First-principles data

At the DFT-PBEsol level, NbGe2 [I4/mmm] (-1.5% biaxial strain in the (001) plane) shows a cell volume per atom of 15.6 A^3/atom.
According to DFT (LDA), Sr2AgAuO4 [C2/m] has a cell volume per atom of 14.7 A^3/atom.
At the MACE-MPA-0 (machine-learned potential) level, RhCu7 [P-6m2, no. 187] (at p = 2.5 GPa) shows a cell volume per atom of 13.3 A^3/atom.
At the rVV10 level, C2N2S [Pbca, no. 61] shows a cell volume per atom of 16.9 A^3/atom. Measurements on C2N2S (Pbca) find a volume of 18.88 Å³/atom (diffraction).
At the r2SCAN+D3(BJ) level, HfH4 [C2/c, no. 15] (at p = 2 GPa) shows a cell volume per atom of 6.3 A^3/atom.
According to r2SCAN+rVV10, TiNiAl4 [F222, no. 22] has a cell volume per atom of 14.7 A^3/atom.
According to r2SCAN+rVV10, Sr4Ru2CoNiSi4 [Fmm2, no. 42] has a cell volume per atom of 23.7 A^3/atom.
According to LAK, Re3Si [Pm-3n, no. 223] has a cell volume per atom of 14.4 A^3/atom.
According to DFT-PBEsol, Ru2FeAl [Fm-3m, no. 225] (-1.6% equibiaxial strain in (110)) (remark: not the ground state) has a cell volume per atom of 12.6 A^3/atom.
According to revTPSS, Y3Ir2AgIn3 [P-62m] (at 4 GPa) has a cell volume per atom of 20.5 A^3/atom.
According to r2SCAN+D3(BJ), CAsF5N2OTe2 [P21/c] has a cell volume per atom of 16.1 A^3/atom.
At the optPBE-vdW level, ScNbBi [I4/mmm, no. 139] shows a cell volume per atom of 22.6 A^3/atom.
According to HSE06+D3, C3H3BrN2O3 [P21/m, no. 11] has a cell volume per atom of 12.2 A^3/atom.
According to DFT-PBEsol, Co2PtNi [Amm2, no. 38] (-1.5% equibiaxial strain in (100)) has a cell volume per atom of 11.4 A^3/atom.
According to SevenNet-l3i5 (machine-learned potential), Ni3PdPt4Ga4 [Cm, no. 8] has a cell volume per atom of 14.2 A^3/atom.
At the CHGNet 0.3.0 (machine-learned potential) level, Ba2CuAg3O4 [C2/m, no. 12] (+2.4% equibiaxial strain in (001)) shows a cell volume per atom of 19.4 A^3/atom.
According to PET-OMat-S (machine-learned potential), cesium diuranate [C2/m, no. 12] (+1.5% equibiaxial strain in (001)) has a cell volume per atom of 20.9 A^3/atom.
According to DFT (r2SCAN), Ba4SnGe3O12 [P1] has a cell volume per atom of 17.4 A^3/atom.
According to SG4, WAl2 [P6422, no. 181] (at p = 2 GPa) has a cell volume per atom of 15.0 A^3/atom.
According to r2SCAN+D3(BJ), GaAl3P2Sb2 [Amm2] has a cell volume per atom of 24.2 A^3/atom.
At the DFT (LDA) level, CsPbCO3H [P-6m2, no. 187] shows a cell volume per atom of 16.6 A^3/atom.
At the DFT (r2SCAN) level, LaNbO4 [I41/amd] shows a cell volume per atom of 16.5 A^3/atom. When LaNbO4 (C2/c) is measured, the volume is 13.85 Å³/atom (diffraction).
At the DFT (r2SCAN) level, CsTcF6 [R-3m, no. 166] shows a cell volume per atom of 18.1 A^3/atom.
According to PET-MAD-S 1.6 (machine-learned potential), Ag4SiGeSe2Te4 [Cm, no. 8] has a cell volume per atom of 28.9 A^3/atom.